formula  space group  method  energy of formation [eV per atom]  experiment
MgLi$_{5}$NaTe$_{4}$  Pmmn  optB86b-vdW  -0.97  -
W$_{9}$Ta$_{2}$Cs$_{2}$S$_{22}$  Amm2  optB88-vdW  -1.01  -
ζ-V$_{2}$O$_{5}$  C2/m  r2SCAN+D4  -2.45  V2O5 (Pmmn): formation enthalpy = -1551 kJ/mol (powder, 298 K, standard enthalpy quoted from the CRC Handbook)
ordered Ga$_{0.2}$Al$_{0.8}$P  Cmc2$_{1}$  r2SCAN+rVV10  -0.68  -
Be$_{5}$Ag$_{8}$Li$_{2}$Ge$_{4}$SiS$_{20}$  C2  DFT-HSE06  -0.67  -
Hf$_{4}$O$_{10}$C  P2$_{1}$  DFT-r2SCAN  -3.21  -
GaCo$_{2}$Fe$_{4}$Sb$_{2}$  Cmcm  DFT-r2SCAN  0.06  -
Zn$_{3}$Sc$_{4}$Li  I4/mmm  DFT-r2SCAN  -0.28  -